Computed values

When tetragonal NbPtAl2 (space group P4/mmm) (+0.75% uniaxial strain parallel to [001]) is calculated with DFT (PBEsol), the atomic volume is 15 Å3/atom.
We ran r2SCAN meta-GGA on orthorhombic InTiZnGa (space group Pmmm) and found that its atomic volume is 17 Å3/atom.
When monoclinic strontium orthostannate (space group P2_1/m) (at 4 GPa) is calculated with AM05, the atomic volume is 17 Å3/atom.
We ran r2SCAN meta-GGA on NbNi2Al (space group P63/mmc) and found that its atomic volume is 13 Å3/atom.
We ran r2SCAN meta-GGA on In3B4P4As3 (space group R3m) and found that its atomic volume is 18 Å3/atom.
We ran DFT (PBEsol) on trigonal Mg2Cd4SeTe5 (space group P3m1) and found that its atomic volume is 33 Å3/atom.
We ran r²SCAN+rVV10 on orthorhombic BSeCl (space group Amm2) (-1% uniaxial strain parallel to [010]) and found that its atomic volume is 24 Å3/atom.
When tetragonal AuAlS2 (space group I4/mcm) is calculated with SG4, the atomic volume is 18 Å3/atom.
We ran vdW-DF2 on rhombohedral PbHg3S2Te2 (space group R3m) and found that its atomic volume is 37 Å3/atom.
When tetragonal GaAl2BN4 (space group I-42m) is calculated with PET-OMAD-S (machine-learned potential), the atomic volume is 9 Å3/atom.
When Ta3Rh (space group Pm-3n) is calculated with PET-OMAD-S (machine-learned potential), the atomic volume is 17 Å3/atom.
When rhombohedral cadmium cyanamide (space group R-3m) is calculated with HSE06 hybrid DFT, the atomic volume is 13 Å3/atom. Experimentally, it has a volume of 13.10 Å³/atom (diffraction).